Calculated properties

At the DFT (PBEsol) level, orthorhombic Ta3TiB4 [Pmm2, orthorhombic] (+2.4% uniaxial deformation along [001]) shows a volume of 11.1 Å³ per atom. At the DFT-LDA level, cubic InFeMnV [F-43m, cubic] (in the VMnFeAl lattice) shows a magnetic moment of 0.14 μB per atom. At the HISS level, tetragonal MnCs2Br4 [I4/mmm, tetragonal] (remark: not the ground state) shows an electron effective mass of 0.37 electron masses. According to WC, trigonal ZnCa2O3 [P-3m1, trigonal] has a computed band gap of 3.09 eV. According to r²SCAN+D3(BJ), monoclinic SnNbZrS6 [Cm, monoclinic] has a density of states within about 0.2 eV of the Fermi level of 0.307 states/eV per atom. In experiments on Al2O3 (phase not stated), the band gap is 8.8 eV (approximate). At the GLLB-SC level, orthorhombic Al2O3 [Pna2_1, orthorhombic] shows a computed band gap of 8.70 eV. At the DFT (PBEsol) level, orthorhombic Ni4Pt3Co [Imm2, orthorhombic] (-1% equibiaxial strain in (100)) shows a volume of 12.2 Å³ per atom. In the lab, C6H7NO3 (P21/m) at ambient pressure shows a volume of 9.54 Å³/atom (200 K, diffraction). At the r²SCAN+D3(BJ) level, monoclinic C6H7NO3 [P2_1/m, monoclinic] (at 1.5 GPa) shows a volume of 8.3 Å³ per atom. According to rVV10, monoclinic Sn2VS4Se2 [C2/m, monoclinic] has a density of states within about 0.2 eV of the Fermi level of 0.568 states/eV per atom, a spin polarisation near the Fermi level of 58.31 % and a largest spin moment on one atom of 1.109 μB. At the DFT (r2SCAN) level, trigonal PtAgB [P-3m1, trigonal] (-1% uniaxial deformation along [11-20]) shows a volume of 13.5 Å³ per atom. At the DFT (r2SCAN) level, HfCoGa2 [Cmcm] shows a bulk modulus of 157 GPa. At the PET-OMat-S (machine-learned potential) level, Co3Sn2Sb [P4/mmm] (remark: without LO-TO splitting) shows a highest zone-center phonon of 166 cm⁻¹. At the r²SCAN+D3(BJ) level, monoclinic C5H3Cl2HgI2Bi [C2/c, monoclinic] shows a formation energy of -0.02 eV per atom. At the PET-OMAD-S (machine-learned potential) level, TiCu5 [F-43m] (+1.5% uniaxial strain along [110]) shows a volume of 12.4 Å³ per atom. At the DFT (r2SCAN) level, tetragonal Ga2In [I4/mmm, tetragonal] (remark: doubtful: the k-mesh, or the interpolation on it, may be too coarse) shows a density of states within about 0.2 eV of the Fermi level of 0.353 states/eV per atom and a mean Fermi velocity of 12.29 10⁵ m/s. According to DFT (PBEsol), monoclinic Al3GaAs2P2 [Pm, monoclinic] (-4.5% uniaxial deformation along [010]) has a computed smallest direct gap of 0.944 eV. At the rVV10 level, monoclinic C4H8N2O4 [C2/m, monoclinic] (sheared by +2.4% between the [100] and [010] axes) (remark: doubtful) shows a hole mass (harmonic mean over directions) of 5.329 m_e. At the r²SCAN+D3(BJ) level, triclinic C3H5N9 [P-1, triclinic] (-3% equibiaxial strain in (001)) shows an energy relative to the unstrained cell of 2.885 meV/atom and a mean in-plane stress, positive in tension of -1.705 GPa. According to PET-OMat-S (machine-learned potential), Ni3Cu7 [C2/m] (+3% biaxial strain in the (010) plane) has an energy relative to the unstrained cell of 7.608 meV/atom and a mean in-plane stress, positive in tension of 3.148 GPa. At the r²SCAN+D3(BJ)-ATM level, Ba2GaNbO6 [P4/mmm] (-0.8% uniaxial strain along [100]) shows a volume of 13.1 Å³ per atom. According to DFT (PBEsol), orthorhombic TaLu2N3O [Immm, orthorhombic] has a volume of 13.0 Å³ per atom. According to DFT (r2SCAN), tetragonal HgPdCs2Br6 [I4/mmm, tetragonal] has an onset of strong absorption (10 per μm) of 1.453 eV, a refractive index at 589 nm of 2.362, a refractive index at 193 nm of 1.978 and an extinction coefficient at 193 nm of 0.616. According to DFT (r2SCAN), La2Pd3CuGa4 [P-4m2] (-2.4% uniaxial strain along [100]) has a density of states within about 0.2 eV of the Fermi level of 0.601 states/eV per atom and a uniaxial stress, positive in tension of -2.009 GPa. According to DFT (r2SCAN), tetragonal Au2Rh2Sr4CN [I4/mmm, tetragonal] has an elastic constant C33 of 277.8 GPa, an elastic constant C44 of 20.27 GPa, a Poisson's ratio (Hill average) of 0.287, a longitudinal speed of sound in a polycrystal of 4.028 km/s, a transverse speed of sound in a polycrystal of 2.200 km/s and an elastic Debye temperature of 259.2 K.